{"formula": "Pt6AgAu", "sg": "P4/mmm", "case": "+1.5% biaxial strain in the (001) plane", "xc": "EAM (force field)", "average volume per atom [Å3/atom]": 15.4}
{"formula": "Co₉AgCu₂", "sg": "P-1, no. 2", "case": "-1.5% biaxial (001) strain at constant perpendicular cell length", "xc": "EAM (force field)", "energy difference ΔE with respect to the unstrained lattice [meV per atom]": 5.875, "average in-plane stress (σ_xx + σ_yy)/2 (tensile > 0) [GPa]": -5.567}
{"formula": "Y₂CoMnCSi₂", "sg": "Cm, no. 8", "case": "-2% [001] uniaxial strain", "xc": "GGA-PBEsol", "electronic DOS in a window of about ±0.2 eV centered on the Fermi energy [states/eV per atom]": 0.438, "energy difference ΔE with respect to the unstrained lattice [meV per atom]": 3.394, "σ (uniaxial, tension positive) [GPa]": -3.800}
{"formula": "Pt₃Co₃Ni₄", "sg": "P3m1, no. 156", "xc": "MACE-MPA-0 (machine-learned potential)", "average volume per atom [Å3/atom]": 12.7}
{"formula": "Co₂Ag₂Cu₃", "sg": "R3m, no. 160", "case": "under an applied pressure of 3 GPa", "xc": "r²SCAN", "electronic DOS in a window of about ±0.2 eV centered on the Fermi energy [states/eV per atom]": 0.439, "spin polarization ratio near the Fermi energy [%]": -38.27, "largest single-site spin moment (m_max) [Bohr magnetons]": 1.973}
{"formula": "BaPb₂", "sg": "P6/mmm, no. 191", "xc": "OFR2", "average volume per atom [Å3/atom]": 37.8}
{"formula": "Sr4Ti4O11", "sg": "Amm2", "xc": "MACE-MPA-0 (machine-learned potential)", "K_0 [GPa]": 139}
{"formula": "Mo2B", "sg": "P-31m", "xc": "SevenNet-l3i5 (machine-learned potential)", "average volume per atom [Å3/atom]": 13.0, "expt.": "Mo2B (I4/mcm): volume 12.15 Å³/atom (diffraction)"}
{"formula": "Ti3NbSi2", "sg": "Fmm2", "xc": "r2SCAN-L", "electronic DOS in a window of about ±0.2 eV centered on the Fermi energy [states/eV per atom]": 0.564}
{"formula": "Ca₂Sc₃S₆", "sg": "C2/m, no. 12", "xc": "GGA-PBEsol", "E_f [eV/atom]": -2.10}
{"formula": "TiV4Pt3", "sg": "Cmmm", "xc": "LDA", "remark": "doubtful: it includes the strain energy of another functional's geometry", "E_f [eV/atom]": -0.44}
{"formula": "3R-TaS₂", "case": "+0.5% (0001) biaxial strain", "xc": "r2SCAN+D3(BJ)", "a-axis length [Å]": 3.338, "c lattice constant [Å]": 18.29, "density ρ [g cm⁻³]": 6.921, "avg. NN distance r_NN [Å]": 2.471, "shortest S nearest-neighbour distance [Å]": 2.470, "maximum first-shell bond length around sulfur [Å]": 2.472, "expt.": "unstrained TaS2 (2s, P63/mmc): density 6.93 g/cm³ (x-ray); unstrained TaS2 (3-layer polytype, R3m): a = 3.32, c = 17.94 Å (powder X-ray diffraction)"}